Simulation summary

[optPBE-vdW] InLiCs2Cl6 (space group #225), on the lattice of Cs2LiFeCl6 (remark: doubtful): hole mass (harmonic mean over directions) = 1.361 m_e
[r²SCAN] AlGa6As6Sb (space group #160), -3% biaxial strain in the (11-20) plane: volume = 22.6 Å³ per atom
[BEEF-vdW] W2MoCrN4 (space group P-62m): density of states within about 0.4 eV of the Fermi level = 0.512 states/eV per atom, spin polarisation near the Fermi level = 26.17 %, largest spin moment on one atom = 1.220 μB
[r²SCAN] BiLa3Se2 (space group #164): formation energy = -1.93 eV per atom
[PBEsol] Cu8Zr (space group #139): formation energy = 0.04 eV per atom
[PET-OMat-S (machine-learned potential)] Sn2AuPd9 (space group #123) (remark: without LO-TO splitting): highest zone-center phonon = 191 cm⁻¹
[rVV10] HfFeAl5 (space group P4/mmm) (remark: doubtful: the average over energy may be far from the value at the Fermi level itself, and can even change the other way): density of states within about 0.2 eV of the Fermi level = 0.391 states/eV per atom
[rVV10] 1T-NbSe2, +2.4% uniaxial strain along [1-100]: volume = 22.9 Å³ per atom; vs experiment: unstrained NbSe2 (P-6m2): volume 22.24 Å³/atom (diffraction)
[HSE06] Ac2O3 (space group #164): electron effective mass = 0.31 electron masses
[PBEsol] PbSnTeSe (space group Pmm2): volume = 30.1 Å³ per atom
[r²SCAN] Mn5P3 (space group I4/mcm): volume = 12.3 Å³ per atom
[r²SCAN] ZrGe2Si3N8 (space group Pm): mean distance from the Zr site to its 4 nearest neighbours = 2.017 Å
[HSE06] SrCu2O4 (space group I41/a) (remark: doubtful: the k-points may have missed a band edge, or a crossing of bands): theoretical band gap = 2.25 eV
[rVV10] TaSn3SSe7 (space group P3m1): bulk modulus = 36 GPa
[r2SCAN-L] InNiPtMg (space group #216): density of states within about 0.2 eV of the Fermi level = 0.521 states/eV per atom, mean Fermi velocity = 6.627 10⁵ m/s
[PBEsol] CrB-type YSi (space group #63): density of states within about 0.2 eV of the Fermi level = 0.531 states/eV per atom, mean Fermi velocity = 4.315 10⁵ m/s